First-principles data

## lanthanum lutetium oxide in P6₃/mmc, at 4 GPa
DFT (PBEsol) results
calculated band gap: 3.14 eV
observed: LaLuO3 (Pnma): optical gap 5.6 eV (at an unstated temperature, on a single crystal)

## InScY₂N₄ in R3m
PET-MAD-S 1.6+D3(BJ) (machine-learned potential) results
volume: 13.1 Å³ per atom

## cubic rubidium triiodoplumbate
DFT (PBE) results
lowest optical phonon at the zone centre (negative if imaginary): -29.66 cm⁻¹

## VScH₂ in Pmmm
DFT (PBE) results
remark: doubtful: it includes the strain energy of another functional's geometry
formation energy: -0.21 eV per atom

## AgBS₂ in R3m
SCAN results
hole mass (harmonic mean over directions): 0.689 m_e

## Nb₃TaC₄ in Imm2
DFT (r2SCAN) results
formation energy: -0.27 eV per atom

## GaAl₃Cd₂S₈ in C2, +4.5% (010) biaxial strain, out-of-plane dimension fixed
PET-OMAD-S (machine-learned potential) results
energy relative to the unstrained cell: 21.79 meV/atom
mean in-plane stress, positive in tension: 3.175 GPa

## SnGe₃Si₂N₈ in Pm
MACE-MPA-0 (machine-learned potential) results
remark: without LO-TO splitting
highest zone-center phonon: 912 cm⁻¹